Calculated properties

Ta₆CN₂ (space group #162)
functional: r²SCAN
incompressibility: 295 GPa

Pb₂BiTe₄ (lead bismuth telluride) (space group #166)
functional: r2SCAN+rVV10
crystallographic density D_x: 7.62 g/cm³
energy above the convex hull of competing phases: 51 meV/atom
cohesive energy: 3.01 eV/atom

CdThBr₆ (cadmium thorium bromide) (space group #163)
functional: HSE06
computed direct band gap: 4.75 eV

PaPt₃ intermetallic (space group #194)
functional: r²SCAN
ΔE_f: -1.09 eV/atom

Cs₁₆Lu₅Al₁₁O₃₂ (cesium lutetium aluminum oxide) (space group #1)
functional: HSE06
total magnetic moment per atom: 0.00 μ_B/atom

Na2SnTeO6 (space group R3)
functional: PBE
volume per atom: 13.7 Å³/atom
experiment: Na2SnTeO6 (P21/c): volume = 11.35 Å³/atom (diffraction)

K₂As (potassium arsenide) (space group #71)
functional: HSE06
volume per atom: 37.4 Å³/atom

GdMg₅Cu₂ intermetallic (space group #71)
functional: PBE
crystallographic density D_x: 3.97 g/cm³
energy above the convex hull of competing phases: 33 meV/atom
cohesive energy: 2.37 eV/atom
DOS at E_F: 0.61 per eV per atom

LiCaC₂N (space group #160)
functional: r2SCAN+rVV10
crystallographic density D_x: 2.24 g/cm³
cohesive energy: 5.34 eV/atom

TlCr₅Te₂Se₆ (space group #12)
functional: PBE
crystallographic density D_x: 6.15 g/cm³
cohesive energy: 3.51 eV/atom
DOS at E_F: 0.17 per eV per atom

MoO₂ (molybdenum oxide) (space group #44)
functional: PBEsol
crystallographic density D_x: 4.99 g/cm³
DOS at E_F: 0.31 per eV per atom
experiment: MoO2 (P21/c): density = 6.47 g/cm³ (given as specific gravity)

Pb₂CdI₆ (lead cadmium iodide) (space group #164)
functional: HSE06
computed E_g: 2.79 eV